Crystal; Space group; System; Theory; Remark; Result; experimental value
MoTaS3Se; #156; -; vdW-DF-cx; doubtful; density of states within about 0.4 eV of the Fermi level 0.344 states/eV per atom; -
tantala; #65; P_O center (site 1 of 3), sublattice concentration 1/20; PBE; -; "calculated widest gap near the Fermi level 0.760 eV; calculated gap between filled and empty levels 0.000 eV"; undoped Ta2O5 (phase not stated): band gap = 3.9 eV
In2GaSb3; P3m1; neutral Sb vacancy (next to 1 Ga and 3 In), 24-atom cell, from the pure elements; vdW-DF-C09; doubtful: it includes the strain energy of another functional's geometry; defect formation energy 2.0 eV; -
Ge2STe; Cm; (010) surface, 11.9 Å film; LDA; -; electron affinity 4.2 eV; -
MoHf2C3; P63mc; -; LAK; doubtful: the average over energy may be far from the value at the Fermi level itself, and can even change the other way; density of states within about 0.4 eV of the Fermi level 0.644 states/eV per atom; -
Zn3S2Se; #44; -; PBEsol; doubtful: it includes the strain energy of another functional's geometry; energy of formation -0.7 eV per atom; -
Al6NiPt3; #156; Au_Pt center (site 2 of 3), sublattice concentration 1/9; r2SCAN+SOC; doubtful: it includes the strain energy of another functional's geometry; substitution energy 1.4 eV; -
4H-elemental silver (0001); -; d_slab = 4.8 Å; PW91; doubtful; density of states within about 0.2 eV of the Fermi level 0.298 states/eV per atom; -
Ga4In3Al5Te2Se10; -; two-dimensional crystal; PBEsol; -; energy of formation -0.5 eV per atom; -
stishovite (SiO2); P42/mnm; neutral O vacancy, 24-atom cell, Si-rich; PET-OMat-S (machine-learned potential); -; defect formation energy 2.4 eV; -
ordered Ge0.2Si0.8; #8; Si_i[0] center, 30-atom host supercell, Si-rich regime; TPSS; doubtful: it includes the strain energy of another functional's geometry; defect formation energy 3.8 eV; -
ordered SnS0.5Se1.5; #11; -; PBE+D3(BJ); -; calculated band gap 0.5 eV; -
GeSi5C6; P3m1; B substituting for C (site 6 of 6), 1 in 24; PBE; -; "lattice constant a 3.127 Å; lattice constant c 15.39 Å; mean distance from the doped site to its 4 nearest neighbours 1.971 Å; change in volume per atom 0.819 %"; -
beta-hafnium nitride iodide; -; two-dimensional crystal, 2-layer; PBE+D3(BJ); -; electron affinity 4.0 eV; -
copper(I) oxide (111); #224; d_slab = 9.9 Å; PBE; -; ionization potential 4.8 eV; ionisation energy = 5.78 eV ((111) face, 90 K, 6 eV laser photoemission)
ordered In0.5Ga0.5N; #26; -; HSE06@PBE; -; calculated band gap 1.7 eV; In0.5Ga0.5N (alloy, wurtzite, P63mc): band gap = 1.75 eV (film, 295 K, optical absorption)